With DFT-r2SCAN, we obtain for rhombohedral Sn₄SSeTe₂ (space group R3m) (+2.4% (112̄0) biaxial strain) a unit cell dimension a of 4.397 Å, a c lattice constant of 44.58 Å, a mass density of 5.721 g cm⁻³ and a lattice strain perpendicular to the (112̄0) planes of -1.372 %.

With DFT-HSE06, we obtain for cubic TaAlPb₂O₆ (space group Fm3̄m) a unit cell dimension a of 7.838 Å, a mass density of 9.909 g cm⁻³, an average nearest-neighbour interatomic distance of 2.105 Å, a d_min(O–first shell) of 1.931 Å and a largest O–ligand distance in the first coordination shell of 1.988 Å.

With DFT-r2SCAN, we obtain for tetragonal ZnAgAsO₄ (space group I4̄) a unit cell dimension a of 5.047 Å, a c lattice constant of 8.008 Å, a mass density of 5.083 g cm⁻³ and an average nearest-neighbour interatomic distance of 1.829 Å.

With DFT-r2SCAN, we obtain for tetragonal FeCrV₄ (space group P4/mmm) (-1% (001) biaxial strain) a unit cell dimension a of 2.859 Å, a c lattice constant of 8.877 Å, a mass density of 7.131 g cm⁻³, an average nearest-neighbour interatomic distance of 2.480 Å, a d_min(Fe–first shell) of 2.478 Å and a largest Fe–ligand distance in the first coordination shell of 2.478 Å.

With DFT-r2SCAN, we obtain for tetragonal Sc₂AgAsSe₂ (space group I4̄m2) a unit cell dimension a of 4.318 Å, a c lattice constant of 17.87 Å, a mass density of 4.292 g cm⁻³, an average nearest-neighbour interatomic distance of 2.600 Å and an As–neighbour distance averaged over the 4 closest atoms of 2.638 Å.

With DFT-r2SCAN, we obtain for rhombohedral CuScO₂ a unit cell dimension a of 3.224 Å, a c lattice constant of 17.10 Å, a mass density of 4.548 g cm⁻³, an average nearest-neighbour interatomic distance of 1.902 Å, a d_min(Sc–first shell) of 2.123 Å and a largest Sc–ligand distance in the first coordination shell of 2.123 Å. Experiment gives it a = 3.216, c = 17.089 Å (3-layer polytype, diffraction).

With r2SCAN+rVV10, we obtain for monoclinic TeS₂ (space group C2) (external pressure of 1 GPa) a unit cell dimension a of 7.617 Å, a b-axis length of 4.068 Å, a c lattice constant of 4.931 Å, a mass density of 4.167 g cm⁻³, an average nearest-neighbour interatomic distance of 2.210 Å and a d_min(S–first shell) of 2.075 Å.

With DFT-r2SCAN, we obtain for CoPdAg2In (space group P3m1) (+1.6% biaxial strain in the (0001) plane) a unit cell dimension a of 4.354 Å, a c lattice constant of 5.648 Å, a mass density of 8.881 g cm⁻³, an average nearest-neighbour interatomic distance of 2.700 Å, a d_min(In–first shell) of 2.808 Å and a largest In–ligand distance in the first coordination shell of 3.179 Å.

With DFT-HSE06, we obtain for Zn4Sn3GeN8 (space group P1) (at 15 GPa) a unit cell dimension a of 5.249 Å, a b-axis length of 5.606 Å, a c lattice constant of 6.487 Å, a mass density of 6.979 g cm⁻³, an average nearest-neighbour interatomic distance of 1.936 Å and a d_min(Ge–first shell) of 1.827 Å.

With DFT-PBEsol, we obtain for monoclinic Ni₂Fe₃ (space group C2/m) a unit cell dimension a of 11.47 Å, a b-axis length of 3.982 Å, a c lattice constant of 2.421 Å, a mass density of 8.681 g cm⁻³, an average nearest-neighbour interatomic distance of 2.398 Å and a ∠(a, c) of the conventional cell of 99.70 degrees.

With DFT-r2SCAN, we obtain for cubic AuNi₄Sc (space group F4̄3m) a unit cell dimension a of 6.755 Å, a mass density of 10.27 g cm⁻³, an average nearest-neighbour interatomic distance of 2.521 Å, a d_min(Au–first shell) of 2.800 Å and a largest Au–ligand distance in the first coordination shell of 2.925 Å. Experimentally, it has a = 6.828 Å (MgSnCu4 type, X-ray powder diffraction).

Calculations on monoclinic HfBaSb₂ (space group C2/m) with DFT-r2SCAN yield a unit cell dimension a of 7.562 Å, a b-axis length of 4.365 Å, a c lattice constant of 8.229 Å, a mass density of 7.184 g cm⁻³, an average nearest-neighbour interatomic distance of 3.085 Å and a Sb–neighbour distance averaged over the 3 closest atoms of 2.964 Å.

Calculations on NbSiSe (space group P4/nmm) with r2SCAN+D3(BJ) yield a unit cell dimension a of 3.420 Å, a c lattice constant of 9.344 Å, a mass density of 6.077 g cm⁻³, an average nearest-neighbour interatomic distance of 2.583 Å and a Si–neighbour distance averaged over the 8 closest atoms of 2.521 Å.

With DFT-r2SCAN, we obtain for tetragonal CuPt₂Mo (space group P4/mmm) a unit cell dimension a of 2.757 Å, a c lattice constant of 7.512 Å, a mass density of 15.98 g cm⁻³ and an average nearest-neighbour interatomic distance of 2.689 Å.

Calculations on monoclinic AuNa₄IBrCl (space group P2/m) with DFT-r2SCAN yield a unit cell dimension a of 7.281 Å, a b-axis length of 4.230 Å, a c lattice constant of 7.455 Å, a mass density of 4.070 g cm⁻³, an average nearest-neighbour interatomic distance of 2.938 Å and a ∠(a, c) of the conventional cell of 109.3 degrees.

With DFT-r2SCAN, we obtain for rhombohedral Sn₂CdPb₂S₅ (space group R3̄m) a unit cell dimension a of 4.113 Å, a c lattice constant of 50.18 Å, a mass density of 6.264 g cm⁻³, an average nearest-neighbour interatomic distance of 2.885 Å, a d_min(Sn–first shell) of 2.898 Å and a largest Sn–ligand distance in the first coordination shell of 2.912 Å.